Within r2SCAN+rVV10, TiTaNb5N7 (I4mm) is found to have a cell volume per atom of 10.7 Å3/atom.
Within PET-OMAD-S (machine-learned potential), LiCu4PAs2 (P4/mmm) (at 8 GPa) is found to have a cell volume per atom of 16.3 Å3/atom.
An atomically thin sheet of As₂Te₃ was studied in DFT (PBE), where its reciprocal of the direction-averaged inverse hole effective mass equals 0.323 m₀.
An atomically thin sheet of NbSnTe₄ was studied in DFT (PBEsol), where its vacuum work function equals 4.92 eV.
2H-SnS₂ (-3.6% uniaxial strain along [1-100]) was studied in PBE+D3, where its E(ε) − E(0) equals 11.17 meV/atom and its σ (uniaxial, tension positive) equals -4.271 GPa.
hcp Ag (P6₃/mmc) was studied in AM05, where its near-Fermi-level density of states (DOS, window half-width ≈ 0.2 eV) equals 0.281 states/eV per atom and its mean carrier speed at the Fermi energy equals 13.31 10⁵ m/s.
epsilon-FeSi was studied in DFT (r2SCAN), where its cell volume per atom equals 10.7 Å3/atom.
Within PET-OMat-S (machine-learned potential), rhombohedral ordered Ta₀.₄Nb₀.₆C (R-3m) (-0.5% biaxial strain in the (0001) plane) is found to have an E(ε) − E(0) of 0.878 meV/atom and an average in-plane stress (σxx + σyy)/2 (tensile > 0) of -2.483 GPa.
Within PBE+U, RbNiGe3O8 (C2) is found to have a magnetic moment per atom of 0.00 μ_B/atom.
Within GFN1-xTB (tight binding), 4H-SiC (P6₃mc) (+1.6% biaxial strain in the (11-20) plane, other dimensions held) is found to have a computed min. direct gap of 3.054 eV. Measurements on unstrained SiC (3C, F-43m) find a smallest direct gap of 6.0 eV (298 K).
Within DFT (PBE), orthorhombic YSc₆AlN₈ (Pmm2) is found to have a formation energy of -1.72 eV atom⁻¹.
orthorhombic MgBe₂H₆ (C222) was studied in mBJ, where its computed VBM–CBM gap equals 6.91 eV.
Within PET-OMAD-S (machine-learned potential), rhombohedral TiB₁₂C₂ (R-3m) is found to have a cell volume per atom of 7.6 Å3/atom.
monoclinic ordered Ge₀.₇₅Si₀.₂₅O₂ (C2/m) (+2.25% shear strain between [100] and [010]) was studied in rigid-ion Morse (force field), where its E(ε) − E(0) equals 2.317 meV/atom and its shear component of the stress tensor equals 3.615 GPa.
Within DFT (r2SCAN), tetragonal Sr₂HfNbO₆ (I4/m) is found to have a lattice constant a of 5.709 Å, a length of lattice vector c of 8.197 Å, a theoretical density of 6.745 g/cm³, an average nearest-neighbor distance ⟨dNN⟩ of 2.156 Å, a shortest bond length from Hf to its first coordination sphere of 2.067 Å and a distance from hafnium to the furthest atom in its first coordination sphere of 2.067 Å.
Within TPSS, trigonal ordered Ga₀.₅In₀.₂₅Al₀.₂₅P (P3m1) (P3m1 order with 10% unlike pairs) (remark: doubtful: it includes the strain energy of another functional's geometry) is found to have a total energy minus that of the P3m1 configuration in which 40% of pairs are unlike of -1.195 meV/atom.
Within rev-vdW-DF2, W2SeTe3 (P3m1) is found to have a theoretical density of 9.503 g/cm³, an average nearest-neighbor distance ⟨dNN⟩ of 2.677 Å, a lattice constant a of 3.475 Å, a length of lattice vector c of 13.86 Å and a ⟨dNN⟩ (W site, 6-fold coordination) of 2.691 Å.
tetragonal CrFeN₂ (P-4m2) was studied in DFT (PBEsol), where its cell volume per atom equals 9.5 Å3/atom.
Within rev-vdW-DF2, hexagonal InN (P6₃/mmc) is found to have a formation energy of 0.32 eV atom⁻¹. Measurements on InN (P63mc) find a formation enthalpy of -4.2 kcal/mol (298 K).
InSc5Al2N8 (I-4m2) was studied in PET-OMat-S (machine-learned potential), where its formation energy equals -1.34 eV atom⁻¹.
monoclinic ordered BiSbSe₀.₅Te₂.₅ (Cm) (+4.5% uniaxial strain along [010]) was studied in PBE+D3(BJ), where its lattice constant a equals 19.73 Å, its b-axis length equals 4.476 Å, its length of lattice vector c equals 7.344 Å, its theoretical density equals 7.140 g/cm³, its average nearest-neighbor distance ⟨dNN⟩ equals 3.000 Å and its shortest bond length from Te to its first coordination sphere equals 2.964 Å.
Within DFT (PBEsol), tetragonal SrCrO₄ (I4₁/amd) is found to have a cell volume per atom of 15.3 Å3/atom. As measured, SrCrO4 (P21/c) has a volume of 14.26 Å³/atom (diffraction).
hexagonal PdIrGe (P6₃/mmc) was studied in DFT (PBEsol), where its lattice constant a equals 4.228 Å, its length of lattice vector c equals 5.543 Å, its theoretical density equals 14.37 g/cm³, its average nearest-neighbor distance ⟨dNN⟩ equals 2.551 Å, its shortest bond length from Pd to its first coordination sphere equals 2.441 Å and its distance from palladium to the furthest atom in its first coordination sphere equals 2.441 Å.
Within GFN1-xTB (tight binding), monoclinic ordered MoS₁.₇₅Se₀.₂₅ (Cm) (remark: doubtful: it relaxed to a cell whose proportions differ from the given one's by over 8%) is found to have a reciprocal of the direction-averaged inverse hole effective mass of 1.235 m₀.
hexagonal InAlS₃ (P6₃/mmc) was studied in DFT-LDA, where its reciprocal of the direction-averaged inverse hole effective mass equals 0.767 m₀.
Within PET-OMat-S (machine-learned potential), ScCo4Al8 (I4/mmm) is found to have a K0 of 128 GPa.
Within CHGNet 0.3.0 (machine-learned potential), orthorhombic ordered CuGa₀.₅Al₀.₅O₂ (Pnnm) (-3% biaxial strain in the (001) plane) is found to have a cell volume per atom of 10.5 Å3/atom.
NaTlSb2Te4 (C2/m) was studied in DFT (PBEsol), where its me* equals 0.14 m₀.
Within DFT (r2SCAN), HfZrO4 (I41/a) is found to have a me* of 0.90 m₀.
Within DFT (PBE), Hf3ZrO8 (P4/mmm) is found to have a cell volume per atom of 11.1 Å3/atom.
Within PET-OMat-S+D3(BJ) (machine-learned potential), trigonal ZrSSe (P3m1) is found to have a cell volume per atom of 23.2 Å3/atom.
TiZrCu (I4mm) was studied in DFT (r2SCAN), where its near-Fermi-level density of states (DOS, window half-width ≈ 0.2 eV) equals 0.543 states/eV per atom and its mean carrier speed at the Fermi energy equals 3.532 10⁵ m/s.